BiAl3O6 in R3 | SevenNet-0 (machine-learned potential) (remark: without LO-TO splitting) | highest phonon wavenumber at q = 0 (without LO–TO splitting) 730 1/cm
Nb2Cr2Ni2C in I-4m2, no. 119 | PBE | a-axis lattice constant 7.909 Å | lattice parameter c 11.32 Å
Mo2S3Se, 2D slab, both in-plane lattice constants changed by +2% | PBEsol+SOC | calculated electronic band gap 1.18 eV
Rb2VWO6 in P4/mmm | PBE+U | a-axis lattice constant 3.976 Å | lattice parameter c 8.284 Å
CsRe2O6 in Fd-3m, no. 227 | MACE-MPA-0 (machine-learned potential) | atomic volume 15.4 A^3/atom
tetragonal zirconia | PBE (remark: doubtful) | harmonic average of the effective mass of holes over crystal directions 1.476 m_e
Ga5P4As in R3m, no. 160 | PBE | atomic volume 21.4 A^3/atom
cubic zinc sulfide, [111] axis strained uniaxially by +1% | WC | E_strain 0.714 meV per atom | applied uniaxial stress (σ > 0 for tension) 1.184 GPa
Co2CuIn in P3m1, no. 156, in the unit cell of Co2CuAl | RPBE | net magnetic moment μ 0.75 Bohr magnetons per atom
Ti2Sb in I4/mmm | MACE-MPA-0 (machine-learned potential) | atomic volume 18.6 A^3/atom
zinc-blende CdSe in F-43m, +0.75% shear strain between [001] and [110] | r²SCAN | nearest-neighbor distance averaged over all atoms 2.651 Å | smallest first-neighbour distance of cadmium 2.651 Å | distance from Cd to its farthest first-shell neighbor 2.654 Å
Pb2ZrHfO6 in Pmm2, no. 25 | MACE-MPA-0 (machine-learned potential) | lowest ω_opt(Γ) (< 0 if imaginary) -58.05 1/cm
Al2PAs in R3m | PBE | C13 37.32 GPa | C33 149.4 GPa | C44 38.27 GPa | isotropic Poisson ratio (VRH) 0.257 | calculated Vickers hardness (empirical relation) 6.543 GPa | longitudinal sound speed in the polycrystalline material 6.649 km/s
Zr2TaNbSi4 in P2/m, no. 10, +1% isotropic strain within the (100) plane | PBEsol | calculated electronic band gap 0.00 eV
Rb2Pt3S4 in Fmmm, no. 69 | PBEsol | calculated electronic band gap 1.32 eV
ScInAl2O6 in P-3m1, no. 164, under 6 GPa pressure | GW (G0W0@PBE) | calculated electronic band gap 4.98 eV
cubic perovskite yttrium orthoaluminate | optB86b-vdW | atomic volume 10.1 A^3/atom; vs experimental value: YAlO3 (P63/mmc): volume = 12.34 Å³/atom (diffraction)
WMo3S7Te in P3m1, +1% biaxial strain in the (0001) plane | HSE06@PBE | calculated minimum direct band gap 1.641 eV
KAgPbN2 in P-4m2 | PET-MAD-S 1.6 (machine-learned potential) | atomic volume 21.7 A^3/atom
AlInGa2O6 in R3 | MACE-MPA-0 (machine-learned potential) (remark: without LO-TO splitting) | highest phonon wavenumber at q = 0 (without LO–TO splitting) 644 1/cm
InGaAl2O6 in Cm, no. 8, -1% isotropic strain within the (010) plane | PBE+D4 | calculated minimum direct band gap 3.152 eV
thorium diantimonide in P4/nmm, no. 129 | r²SCAN | theoretical density 8.823 g/cc | nearest-neighbor distance averaged over all atoms 3.187 Å | a-axis lattice constant 4.407 Å | lattice parameter c 9.218 Å | Sb-site bond distance averaged over the first neighbor shell 3.241 Å; vs experimental value: a = 4.34, c = 9.15 Å (C38)
tetragonal silver iodide, +3% isotropic strain within the (001) plane | optB88-vdW | E_strain 2.821 meV per atom | average in-plane stress (σ_xx + σ_yy)/2 (tensile > 0) 0.447 GPa
CrVPt2Cd2 in Cm, no. 8 | optB88-vdW (remark: doubtful: it includes the strain energy of another functional's geometry) | E_f 0.11 eV/atom
HfZrGe2O8 in Pmmm, no. 47 | PBE | atomic volume 11.5 A^3/atom
Li2TaNbO6 in R-3 | PBEsol | a-axis lattice constant 5.164 Å | lattice parameter c 13.72 Å | theoretical density 6.034 g/cc | nearest-neighbor distance averaged over all atoms 1.982 Å
anhydrite (calcium sulfate), [100] axis strained uniaxially by +1.6% | LDA | atomic volume 12.3 A^3/atom; vs experimental value: unstrained CaSO4 (Cmcm): volume = 12.73 Å³/atom (diffraction)
Mg3PAs in Cmme, -1.2% uniaxial strain along [001] | optB88-vdW (remark: doubtful: the cell isn't fully relaxed) | atomic volume 23.2 A^3/atom
In3As2Sb in P2/m, no. 10 | r²SCAN+D3(BJ) | N(E) within ~0.4 eV of E_F 0.485 states/eV per atom
CsRbI8 in Pc, no. 7 | PBE | smallest first-neighbour distance of iodine 2.832 Å | distance from I to its farthest first-shell neighbor 3.288 Å
Na3Y3Se5S in Cm, no. 8, under 1 GPa pressure | PBE0@PBE | calculated minimum direct band gap 4.051 eV
vacancy-ordered double perovskite Rb2SnBr6 in Fm-3m, +3% biaxial strain in the (110) plane | PBEsol | theoretical density 4.076 g/cc | nearest-neighbor distance averaged over all atoms 2.861 Å | smallest first-neighbour distance of rubidium 3.701 Å | distance from Rb to its farthest first-shell neighbor 3.871 Å | ε_⊥ (normal to the (110) plane) -1.558 %